1. orthorhombic ZrBr₃ (space group No. 70), (111) slab: r2SCAN meta-GGA adsorption energy of whole H2O in r2SCAN -1.04 eV
2. tetragonal BiGa₂Ag₂Pt₄Mg₃ (space group No. 139): r2SCAN meta-GGA volume 17.2 Å³/atom
3. tetragonal NiCo₃Y₂Ge₄ (space group No. 115): r2SCAN meta-GGA calculated band gap 0.00 eV
4. rhombohedral Zr₃B₄C (space group No. 166): r2SCAN meta-GGA volume 11.0 Å³/atom
5. hexagonal InPt₂Pa (space group No. 194): r2SCAN meta-GGA density 14.98 g/cm³, energy above competing phases 27 meV/atom, cohesive energy 5.95 eV/atom, states at Fermi level 0.73 per eV per atom
6. triclinic NbHg₃Mg₈Te₁₂ (space group No. 1): r2SCAN+rVV10 energy of formation -0.66 eV/atom
7. rhombohedral ordered GeTe₀.₈₇₅Se₀.₁₂₅ (space group No. 160): the study of doping limits (r2SCAN+rVV10, against HSE06's band edges) n-type doping limit below the conduction-band bottom 0.54 eV, p-type doping limit above the valence-band top -0.48 eV
8. Rb2SrB3CN2 (space group C2): r2SCAN+rVV10 shear modulus 24 GPa, Young's modulus 61 GPa
9. hexagonal Ga₄BaO₇ (space group No. 176): r2SCAN meta-GGA electronic permittivity by r2SCAN 3.53
10. rhombohedral Nb₂SnO₆ (space group No. 146): HSE06 hybrid DFT calculated band gap 3.59 eV; vs observed: Nb2SnO6 (C2/c): band gap = 2.4 eV
11. Os2SnSi3 (space group C2221), (221) surface: r2SCAN meta-GGA (remark: may be polar) surface energy 1.37 J/m2
12. monoclinic Mg₃SnO₁₀P₂ (space group No. 14): HSE06 hybrid DFT calculated band gap 5.62 eV